compound & symmetry & theory & remark & result & measured \\
\hline
vacancy-ordered double perovskite cesium hexabromotellurate & No. 225 & r2SCAN & - & formation energy -1.2 eV per atom & - \\
beta-Ga2O3 & C2/m & B3LYP & - & calculated lowest direct bandgap 4.24 eV & smallest direct gap 4.9 eV (β, ARPES) \\
BiCuOSe (bismuth copper oxyselenide) & No. 129 & optB88-vdW & - & formation energy -0.7 eV per atom & - \\
CoP3 & Im-3 & rVV10 & - & atomic volume 15 Å³/atom & volume 14.33 Å³/atom (diffraction) \\
B1 lithium chloride & - & HSE06 & - & bulk elastic modulus 34 GPa & bulk modulus 31.53 GPa (298 K, adiabatic) \\
CsCl-type LuPd & Pm-3m & r2SCAN & - & lattice constant a 3.428 Å & a = 3.422 Å (diffraction) \\
PrLuSe$_{3}$ & No. 63 & SCAN & 4f levels left out & calculated VBM–CBM gap 0.7 eV & optical gap 1.56 eV (at an unstated temperature, by diffuse reflectance) \\
perovskite potassium nickel trifluoride & No. 221 & BLYP & - & rigidity modulus μ of the isotropic aggregate 36.4 GPa; E$_{iso}$ 93.2 GPa; isotropic Poisson ratio ν 0.282; single-crystal elastic constant C11 128 GPa; single-crystal elastic constant C12 42.6 GPa; single-crystal elastic constant C13 42.6 GPa & shear modulus 45.6 GPa (VRH average of elastic constants of Rousseau et al.), Poisson's ratio 0.273 (cubic perovskite, 298 K, Hill average of measured single-crystal elastic constants, ultrasonic pulse) \\